DFT results

Calculations on IrCo2NiSi8 (space group R3m) with PBE yield a volume of 13.6 Å³ per atom.
When SiC (P63mc) is measured, the band gap is 2.86 eV (6H, 298 K, indirect). Calculations on moissanite-6H (SiC) (started as P63mc) with PBE+D4 yield a theoretical band gap of 2.02 eV.
With HSE06@PBE, we obtain for tetragonal LaBiGa2O6 (lanthanum bismuth gallium oxide) (space group I-42m) a theoretical smallest direct gap of 3.882 eV.
Calculations on orthorhombic Hg4CdTe5 (mercury cadmium telluride) (space group Imm2) with Stillinger-Weber (force field) yield a bulk modulus of 42 GPa.
With HSE06@PBE, we obtain for MgZnS2 (space group P-4m2) a theoretical smallest direct gap of 3.792 eV.
With PBEsol, we obtain for hexagonal intermetallic WSn2 (space group P6222) a bulk modulus of 147 GPa.
With LDA, we obtain for monoclinic AlNbAs2Cl2 (space group P2/m) (at 4 GPa) a theoretical band gap of 0.00 eV.
Calculations on orthorhombic TaNbN2 (tantalum niobium nitride) (space group Pmm2) (+4.5% shear strain between [100] and [001]) with PBEsol yield a mean distance to the nearest neighbour of 2.169 Å, a shortest distance from N to its first shell of neighbours of 2.158 Å and a longest distance from N to its first shell of neighbours of 2.285 Å.
Calculations on hexagonal TiHfC2 (titanium hafnium carbide) (space group P63mc) with PBE yield a volume of 14.2 Å³ per atom.
Calculations on orthorhombic Hf2N2O (space group Cmc21) (on the lattice of Ti2N2O) with PBEsol yield a mean distance to the nearest neighbour of 1.973 Å and a mean distance from the Hf site to its 4 nearest neighbours of 2.055 Å.
Calculations on rhombohedral TaTiSi2 (tantalum titanium silicide) (space group R-3m) (-3% biaxial strain in the (0001) plane, other dimensions held) with PBEsol yield a mean distance to the nearest neighbour of 2.472 Å, a shortest distance from Ti to its first shell of neighbours of 2.458 Å and a longest distance from Ti to its first shell of neighbours of 2.458 Å.
Measurements on Li2ZnGe (F-43m) find a volume of 14.28 Å³/atom (diffraction). Calculations on cubic Li2ZnGe (lithium zinc germanide) (space group F-43m) with MACE-MPA-0 (machine-learned potential) yield a volume of 14.6 Å³ per atom.